| Crystal | Symmetry | System | Method | Remark | Result | experiment |
|---|---|---|---|---|---|---|
| As2 C6 P1 Se3 Zr12 | P6̄2m, No. 189 | - | HSE | - | density of states within about 0.4 eV of the Fermi energy 0.305 states/eV per atom; ΔE_mix vs. P6̄m2 Zr₄C₂PSe and P6̄m2 Zr₄C₂AsSe 2.480 meV atom⁻¹ | - |
| LaAu₂ intermetallic | Imma, No. 74 | (110)-oriented surface, 9.8 Å film | HSE | - | calculated energy band gap 0.00 eV | - |
| I1 N1 U1 | P4/nmm, No. 129 | two-dimensional structure, 1 layer | rVV10 | doubtful | density of states within about 0.2 eV of the Fermi energy 1.189 states/eV per atom; spin polarization P close to the Fermi level 100 % | - |
| V₆IrNi intermetallic | Pm3̄, No. 200 | Mn dopant on a Ni site (Mn_Ni), 1 in 4 | optPBE-vdW | doubtful: it includes the strain energy of another functional's geometry | substitution energy -0.27 eV | - |
| lithium iridium fluoride LiIrF₆ | R3̄, No. 148 | Na dopant on a Li site (Na_Li), 1 in 4 | DFT-LDA | - | density of states within about 0.4 eV of the Fermi energy 0.660 states/eV per atom; spin polarization P close to the Fermi level -45.34 %; total spin magnetic moment of the cell 5.938 μ_B; highest spin magnetic moment among all atomic sites 1.130 μ_B | - |
| Bi1 Sb1 Se2 Te1 | P2₁/m, No. 11 | two-dimensional structure, 2 layers | HISS+SOC | - | calculated minimum vertical band gap 0.728 eV | bulk Bi1 Sb1 Se2 Te1 (tetradymite solid solution, R-3m): band gap = 0.3 eV (77 K, scanning tunneling spectroscopy) |
| C3 N3 Nb2 Zr4 | C2/m, No. 12 | Bi dopant on a Zr site (Bi_Zr), 1 in 12 | r²SCAN | - | unit-cell edge length a 5.677 angstrom; b 9.751 angstrom; c 5.656 angstrom; ⟨dNN⟩ (dopant site, 6-fold coordination) 2.405 angstrom; volume change per atom 1.845 % | - |
| nickel indium carbide Ni₃InC | R3̄m, No. 166 | N dopant on a C site (N_C), 1 in 7 | MS1 | - | density of states within about 0.4 eV of the Fermi energy 0.458 states/eV per atom | - |
| P1 Sc5 Se4(100) | I4/m, No. 87 | 4.3 Å film | GGA-PBEsol | - | work function Φ 3.19 eV | - |
| Sc2AsSe | P4/mmm | neutral As-on-Sc antisite (next to 4 As and 2 Se), 32-atom cell, from the pure elements | r²SCAN | - | defect formation energy 5.08 eV | - |
| MgZrNi2 | Amm2 | (010) surface, 10.1 Å film | HSE | - | calculated energy band gap 0.00 eV | - |
| V₄Pt₅Pd intermetallic | P4/mmm, No. 123 | - | r²SCAN | - | unit-cell edge length a 2.703 angstrom; c 19.51 angstrom | - |
| gallium aluminum antimonide GaAlSb₂ | C222, No. 21 | Te dopant on a Sb site (Te_Sb), 10% Te | r²SCAN | - | density of states within about 0.4 eV of the Fermi energy 0.367 states/eV per atom | - |
| titanium arsenide Ti₄As₃ | I4̄3d, No. 220 | Zn dopant on an As site (Zn_As), 1 in 12 | PET-OMAD-S (machine-learned potential) | - | substitution energy 1.69 eV | - |
| zirconium titanium arsenide ZrTiAs₂ | R3m, No. 160 | neutral antisite As on the Zr sublattice (As_Zr), 28-atom cell, from the pure elements | SevenNet-0 (machine-learned potential) | - | defect formation energy 2.97 eV | - |
| cadmium iodide CdI₂ | P3̄m1, No. 164 | two-dimensional structure, 1 layer | HSE06+D3 | - | IP 7.01 eV | - |